{"formula": "Na9Ga4 intermetallic", "sg": "Cmcm", "case": "-3% equibiaxial strain in (001)", "xc": "DFT (r2SCAN)", "unit-cell parameter a [Å]": 5.180, "b lattice parameter [Å]": 8.976, "cell length c [Å]": 27.46, "ρ [g cm⁻³]": 2.527, "mean nearest-neighbour distance [Å]": 2.897, "minimum first-shell distance around Ga [Å]": 2.399}
{"formula": "beta-FeB", "sg": "Pnma", "case": "+2.4% biaxial strain in the (100) plane", "xc": "DFT (PBE)", "unit-cell parameter a [Å]": 5.257, "b lattice parameter [Å]": 3.019, "cell length c [Å]": 4.090, "ρ [g cm⁻³]": 6.821, "mean nearest-neighbour distance [Å]": 1.979, "minimum first-shell distance around Fe [Å]": 2.131, "expt.": "FeB (Pnma): a = 5.505 Å (powder XRD, on the paper's own axes); unstrained FeB (Pnma): density 6.75 g/cm³"}
{"formula": "CoNiCu2 intermetallic", "sg": "Imm2", "xc": "DFT (PBEsol)", "unit-cell parameter a [Å]": 2.464, "b lattice parameter [Å]": 8.286, "cell length c [Å]": 4.285, "ρ [g cm⁻³]": 9.289, "mean nearest-neighbour distance [Å]": 2.464, "minimum first-shell distance around Ni [Å]": 2.464}
{"formula": "Ta2O5", "sg": "Cmmm", "case": "+1.5% uniaxial strain along [010]", "xc": "DFT (PBEsol)", "unit-cell parameter a [Å]": 3.813, "b lattice parameter [Å]": 13.21, "cell length c [Å]": 3.865, "ρ [g cm⁻³]": 7.536, "mean nearest-neighbour distance [Å]": 1.940, "minimum first-shell distance around Ta [Å]": 1.915, "expt.": "unstrained Ta2O5 (phase not stated): density 7.93 g/cm³ (298 K)"}